formula; symmetry; system; theory; calculated band gap [eV]; lab value
cesium metavanadate (CsVO3); No. 57; using the r²SCAN-relaxed structure; HISS; 5.44; optical gap = 3.37 eV (powder, indirect transition, Tauc plot)
TlAsS2; P21/c; on the r2SCAN+rVV10 structure; HSE; 2.18; band gap = 1.8 eV (lorandite)
defect chalcopyrite ZnGa2S4; I-4; -; B3LYP; 3.51; -
chromium(II) sulfide (CrS); No. 15; -; LDA; 0.00; -
hexagonal LaBr3; P63/m; on the r2SCAN+rVV10 structure; CAM-B3LYP; 7.60; band gap = 5.9 eV
iron trigallide (FeGa3); No. 136; using the r²SCAN-relaxed structure; HSE; 0.97; -
Mn4Nb2O9; No. 165; -; r2SCAN0; 4.77; -
sillenite-type Bi12TiO20; -; using the r²SCAN-relaxed structure; HISS; 4.04; band gap = 3.1 eV (optical absorption edge)
Eu2ZnGe2OS6; P-421m; -; HSEsol; 1.86; band gap = 2.35 eV (powder, diffuse reflectance)
wurtz-stannite AgCd2GaS4; -; using the r²SCAN-relaxed structure; HSE06 with spin-orbit coupling; 2.22; band gap = 2.28 eV (single crystal, 297 K, optical absorption edge)
cesium hydroxide (CsOH); No. 36; -; r2SCAN0; 6.62; -
InPS4; No. 82; using the r²SCAN-relaxed structure; evGW0; 4.14; band gap = 3.44 eV
lithium tetraborate (Li2B4O7); No. 110; -; HSEsol; 7.61; optical gap = 7.3 eV (absorption edge)
cesium silver bismuth bromide (Cs2AgBiBr6); No. 225; structure relaxed with r2SCAN+rVV10; G₀W₀@PBE; 2.43; band gap = 1.95 eV (double perovskite, single crystal, indirect)
Rb2In2(Te4O10)(TeO3)2; P-1; on the r2SCAN structure; r2SCAN with spin-orbit coupling; 3.49; -
HfB2O5; No. 14; -; B3LYP; 6.49; -
Bi2WO6; Pca21; -; HSE06, corrected for spin-orbit coupling; 3.52; -
LiIO3; P63; -; revPBE+D3; 3.42; band gap = 4.37 eV (room-temperature experimental gap)
grossular (Ca3Al2Si3O12); -; -; r2SCAN0; 8.34; -
lithium triniobate (LiNb3O8); No. 14; -; HSEsol; 4.71; band gap = 3.71 eV (powder, diffuse reflectance)
rock-salt lithium hydride; -; using the r²SCAN-relaxed structure; PBE0; 4.64; -
ZrSeS; P3m1; on the r2SCAN+rVV10 structure; G₀W₀@HSE06; 1.71; ZrSeS (alloy, P-3m1): band gap = 1.32 eV (optical absorption)
BaIn2O4; No. 14; using the r²SCAN-relaxed structure; TASK; 2.72; band gap = 2.8 eV (monoclinic, powder, diffuse reflectance)
tetragonal CsAuCl3 perovskite; No. 139; structure relaxed with r2SCAN+rVV10; PBEsol-1/2; 0.96; -